First-principles data

Formula; Space group; Case; Theory; Remark; Result; experimental value
KAgSb2S4(100) slab; C2; 17.1 Å thick; r²SCAN+D4; -; electron affinity 3.62 eV; -
1T-CrTe2; -; ultrathin sheet, 1L; hybrid DFT (HSE06); -; largest spin moment on one atom 3.196 μB; -
hcp Zn(0001) slab; -; 7.0 Å thick; DFT (PBE); doubtful: it includes the strain energy of another functional's geometry; surface energy 0.22 J/m2; surface energy = 0.575 J/m² (hcp, single crystal, (0001) face, cleavage)
InGaScAlO6; R3; -; MACE-MPA-0 (machine-learned potential); -; volume 10.8 Å³/atom; -
SnPbI4; P2/m; -; PBE+D3(BJ); -; volume 41.0 Å³/atom; -
SrPbZrTiO6; Pmm2; -; DFT (PBE); doubtful; electron effective mass 0.82 m_e; -
WC-type NbN; P-6m2; -; DFT (PBEsol); -; formation energy -1.37 eV/atom; NbN (phase not stated): formation enthalpy = -59 kcal/mol (298 K)
SrZrO3(100) slab; Pnma; 11.6 Å thick; PET-MAD-S 1.6 (machine-learned potential); -; surface energy 1.37 J/m2; -
ordered CdSe0.5S0.5; P-4m2; -; DFT (r2SCAN); -; "highest zone-centre vibration of the computed cell 270.2 cm⁻¹; energy of mixing from CdS and CdSe in the F-43m structure 5.679 meV/atom"; -
AuZn; R-3m; -; DFT-LDA; -; density of states within about 0.4 eV of the Fermi level 0.233 states/eV per atom; -
TiSnS4; Imma; -; PET-OMat-S+D3(BJ) (machine-learned potential); -; lowest optical phonon at the zone centre (negative if imaginary) -119.0 cm⁻¹; -
layered LiCoO2(11-20) slab; R-3m; 7.0 Å thick; DFT (PBE); doubtful: it includes the strain energy of another functional's geometry; surface energy 2.21 J/m2; -
LaMg2Al3; P6/mmm; Au substituting for Mg, 1 in 12; DFT (r2SCAN); doubtful: it includes the strain energy of another functional's geometry; substitution energy -1.39 eV; -
Hf4CP4(100) slab; I4/mmm; 6.8 Å thick; DFT (PBE); -; theoretical band gap 0.00 eV; -
buetschliite (K2CaC2O6); -; Al dopant on a C site, 12.5% Al doping; AM05; doubtful: the moment doesn't fit the electron count, so bands are partly filled on this k-mesh; "net spin moment of the cell 0.609 μB; largest spin moment on one atom 0.084 μB"; -
ordered Mg0.5Zn0.5In0.5Al1.5O4; Cm; -; DFT (PBE); -; formation energy -2.41 eV/atom; -
MgZr2TiBi2; Immm; -; PET-OMat-S (machine-learned potential); without LO-TO splitting; highest zone-center phonon 283 cm-1; -
Ge7Si5; R3; -; MACE-MPA-0 (machine-learned potential); -; bulk modulus 80 GPa; -
BiTeCl; P63mc; ultrathin sheet, 3 ML; HSEsol; -; theoretical smallest direct gap 0.874 eV; bulk BiTeCl (polar hexagonal layered, P63mc): band gap = 0.7 eV (optical spectroscopy)
ordered LiZnP0.5As0.5; R3m; -; DFT-LDA; doubtful: it includes the strain energy of another functional's geometry; formation energy -0.47 eV/atom; -
ScPb2TaO6; Pmm2; Sn dopant on a Pb site, on 1 of 8 sublattice sites; r²SCAN+rVV10; -; "theoretical widest gap near the Fermi level 2.661 eV; theoretical gap between filled and empty levels 2.661 eV"; -
Ga2AlBi3; I-4m2; -; DFT (PBEsol); -; lowest optical phonon at the zone centre (negative if imaginary) 33.82 cm⁻¹; -
InGaO3(0001) slab; R-3; 9.5 Å thick; DFT (PBEsol); doubtful: it includes the strain energy of another functional's geometry; surface energy 1.13 J/m2; -
marcasite-type NiAs2; -; Mn dopant on a Ni site, 25% Mn doping; DFT (PBEsol); -; density of states within about 0.4 eV of the Fermi level 0.342 states/eV per atom; -
Janus PtSSe; -; I dopant on a S site, on 1 of 9 sublattice sites; PBE+D3(BJ); -; "lattice constant a 3.692 Å; lattice constant c 4.967 Å; mean distance from the doped site to its 3 nearest neighbours 2.691 Å; change in volume per atom 6.183 %"; -
ordered Ga0.75Al0.25Sb0.5As0.5; P-4m2; Zn dopant on a Ga site (next to 4 As), 16.7% Zn doping; DFT (r2SCAN); -; "theoretical widest gap near the Fermi level 0.745 eV; theoretical gap between filled and empty levels 0.000 eV"; -
CaAl2Si2-type BaCd2As2; P-3m1; -; HSE06@PBE; -; theoretical smallest direct gap 0.807 eV; band gap = 0.73 eV (powder, photoluminescence)
GeH; -; sheet; optB86b-vdW; -; electron affinity 3.82 eV; -
Al6AsP5; P31m; -; hybrid DFT (HSE06); -; theoretical band gap 2.62 eV; -
AgPd2AuSn2; P-3m1; -; DFT (PBEsol); -; bulk modulus 132 GPa; -
Cu2Sb-type MnAlGe(100) slab; -; 7.8 Å thick; DFT (PBE); -; surface energy 1.37 J/m2; -
MoSi2-type Ti2Zn; -; Cd dopant on a Zn site, on 1 of 9 sublattice sites; LAK; doubtful: it includes the strain energy of another functional's geometry; substitution energy 0.87 eV; -